- HgSnSe (space group No. 67), (001) plane strained biaxially by -1%: DFT (LDA) (remark: without LO-TO splitting) highest optical phonon frequency at Γ 131 cm-1
- Ga2IBr3 (space group Cm): HSE06+D3(BJ) enthalpy of formation -0.96 eV/atom
- ilmenite ZnSnO3, uniaxial strain ∥ [0001]: +1.2%: DFT-PBEsol (remark: without LO-TO splitting) highest optical phonon frequency at Γ 603 cm-1
- MoIr2Al (space group No. 123): DFT (LDA) (remark: without LO-TO splitting) highest optical phonon frequency at Γ 389 cm-1
- ZrSn2S6 (space group No. 148): vdW-DF average volume per atom 25.9 Å³ per atom
- CdS (space group No. 136), uniaxial strain ∥ [110]: -2.4%: WC calculated Eg^dir 1.057 eV; vs experiment: unstrained CdS (P63mc): band gap 2.58 eV (at 1.3 K)
- zinc-blende InSb, ε = +3.6% along [110], all other strain components zero: DFT-r2SCAN ⟨dNN⟩ 2.860 Å, minimum first-shell distance around In 2.860 Å, first-shell In bond distance (max.) 2.888 Å
- Cs2LiAlCl6 (space group No. 225): DFT (LDA) (remark: doubtful) hole conductivity effective mass (directional harmonic mean) 1.491 m_0
- BaCaCuAg (space group No. 38): DFT-HSE06 density of states N(E) averaged over approximately EF ± 0.2 eV 0.556 states/eV per atom, average Fermi velocity 4.800 10⁵ m/s
- WTiO4 (space group No. 44): DFT-r2SCAN average volume per atom 16.1 Å³ per atom
- Ga4In2PSb5 (space group No. 156), (11-20) plane strained biaxially by +2.4%: DFT-PBEsol lowest Γ-point phonon frequency excluding acoustic modes (imaginary reported as negative) 25.98 cm-1
- SrCaBi2O6 (space group No. 146), (10-10) plane strained biaxially by -0.75%: DFT-r2SCAN ε(0) 21.3
- SrAl2SnO6 (space group R3): DFT-PBEsol bulk modulus K 163 GPa
- SrCaN4 (space group C2): DFT-HSE06 density of states N(E) averaged over approximately EF ± 0.4 eV 0.353 states/eV per atom
- Na3In2GaO6 (space group No. 162), uniaxial strain ∥ [0001]: -2%: evGW0@r²SCAN calculated Eg^dir 4.495 eV
- half-Heusler NbIrGe: DFT-HSE06 conduction-band effective mass 0.26 m_0